Calculated properties

Within r²SCAN, PtCu2Al (space group #65) is found to have a mean density of states in a window of roughly ±0.2 eV centred on EF of 0.350 states/eV per atom and a mean carrier speed at the Fermi energy of 7.156 10⁵ m/s.
Within SevenNet-0 (machine-learned potential), ZrW2TiSi4 (space group #25) (biaxially strained by -0.5% in the (100) plane) is found to have an energy relative to the unstrained structure of 0.455 meV atom⁻¹ and a direction-averaged in-plane stress σip (positive for tension) of -0.903 GPa.
Rb (space group Im-3m) was studied in PET-MAD-S 1.6 (machine-learned potential), where its cell volume per atom equals 93.7 Å3/atom. Experimentally, Rb (Im-3m) has a volume of 88.70 Å³/atom (90 K, diffraction).
CuAu-ordered AlGaN2 (space group #115) was studied in HSE06@PBE, where its calculated minimum direct energy gap equals 4.176 eV.